Computed values

Q: What does PET-OMat-S (machine-learned potential) give for Pb2TeS (R-3m)?
A: The average volume per atom is 31.0 A^3/atom.

Q: What does LDA give for Ti2CaSrO6 (Imm2)?
A: The calculated band gap E_g is 2.14 eV.

Task: estimate the PET-OMat-S (machine-learned potential) result for Na5Sb5P6H2 (Cm) (+4.5% shear strain between [100] and [010]).
Answer: energy relative to the unstrained structure 1.698 meV atom⁻¹ and stress in shear 0.507 GPa

Task: estimate the SevenNet-0 (machine-learned potential) result for GaSbO4 (P3_121).
Answer: elastic stiffness c44 17.36 GPa, VRH Poisson's ratio 0.277, polycrystalline longitudinal elastic wave velocity v_l 3.120 km/s, transverse sound velocity v_t of the polycrystalline aggregate 1.732 km/s and Debye temperature derived from elastic moduli 227.2 K

Task: estimate the GGA-PBEsol result for Co4GeSi3 (P2_1) (uniaxially strained by +0.5% along [001]).
Answer: a-axis length 6.264 Å, unit-cell parameter b 4.435 Å, lattice constant c 6.332 Å, density 7.412 g/cm3, mean NN distance 2.312 Å and d_min(Ge–first shell) 2.357 Å

Q: What does GGA-PBE give for PbMg (R-3m)?
A: The elastic stiffness c33 is 55.51 GPa, the elastic stiffness c44 is 14.24 GPa, the VRH Poisson's ratio is 0.336, the polycrystalline longitudinal elastic wave velocity v_l is 2.793 km/s, the transverse sound velocity v_t of the polycrystalline aggregate is 1.389 km/s and the Debye temperature derived from elastic moduli is 154.8 K.

Task: estimate the GGA-PBE result for ZrHfO4 (Pmmn) ((001)-plane biaxial strain: +1.6%) (remark: doubtful).
Answer: reciprocal of the direction-averaged inverse hole effective mass 1.432 mₑ

Task: estimate the SevenNet-l3i5 (machine-learned potential) result for rhombohedral Sb (R-3m) (remark: without LO-TO splitting).
Answer: highest optical phonon frequency at Γ 150 1/cm
Measurements on it find a highest zone-centre phonon of 150 cm⁻¹ (at room temperature, by Raman spectroscopy, on crystalline antimony of 99.999% purity).

Q: What does GGA-PBEsol give for Ta2ScLaO8 (Cm) (remark: doubtful)?
A: The reciprocal of the direction-averaged inverse hole effective mass is 4.227 mₑ.

Task: estimate the rev-vdW-DF2 result for InBNSb (Cm).
Answer: calculated band gap E_g 0.00 eV

Task: estimate the MACE-MPA-0 (machine-learned potential) result for PbSi2 (I-4m2) (cell parameters taken from SnSi2).
Answer: minimum optical phonon frequency ω_min at the Γ point (imaginary modes negative) 46.12 1/cm

Task: estimate the PW91 result for InCuO2 (P-6m2) (cell parameters taken from CuScO2).
Answer: calculated band gap E_g 0.00 eV

Task: estimate the LDA result for PdNi (P4/mmm) (P4/mmm ordering, 22% unlike pairs).
Answer: net magnetization 0.42 μB/atom

Task: estimate the GGA-PBEsol result for NbTaN2 (P-6) (remark: doubtful).
Answer: density of states N(E) averaged over approximately E_F ± 0.4 eV 0.131 states/eV per atom

Q: What does GGA-PBEsol give for a sheet of Ga4Te2SeS (remark: doubtful)?
A: The electron affinity (EA) is 3.92 eV.

Task: estimate the LDA result for Ni2PdCoGe4 (Pm).
Answer: formation energy -0.40 eV atom⁻¹

Q: What does r²SCAN give for NaBiHf2O6 (P4/mmm) (at 20 GPa)?
A: The a-axis length is 3.924 Å, the lattice constant c is 7.987 Å, the density is 9.250 g/cm3, the mean NN distance is 2.124 Å, the d_min(Hf–first shell) is 1.957 Å and the longest Hf–X distance (X = first-shell neighbor) is 2.037 Å.

Q: What does GGA-PBE give for Ga7Te10 (R32)?
A: The average volume per atom is 33.4 A^3/atom.
Experiment gives Ga7Te10 (R32) a volume of 31.10 Å³/atom (diffraction).

Q: What does HSE give for MoSnSe2S2 (P-6m2)?
A: The calculated band gap E_g is 0.00 eV.

Task: estimate the GGA-PBE result for BAlN2 (P-4m2).
Answer: minimum optical phonon frequency ω_min at the Γ point (imaginary modes negative) 425.7 1/cm and ε_∞ (isotropic average) 4.825

Task: estimate the LDA result for a two-dimensional structure of ZrHfAs2I2.
Answer: mean NN distance 2.763 Å, height difference Δz between the highest and lowest atoms 7.606 Å, a-axis length 4.151 Å and average of the 4 shortest interatomic distances from the As site 2.645 Å

Q: What does HSE give for a two-dimensional structure of MoS2 (ε = +3% along the shortest lattice translation, zero transverse strain)?
A: The electron affinity (EA) is 4.26 eV.

Q: What does GW (G₀W₀@PBEsol) give for Mo4S5Se3 (Pm) (Pm order with 55% unlike pairs)?
A: The calculated band gap E_g is 1.01 eV.

Q: What does MACE-MPA-0 (machine-learned potential) give for Hf2BiLiO6 (P4/mmm)?
A: The formation energy is -2.69 eV atom⁻¹.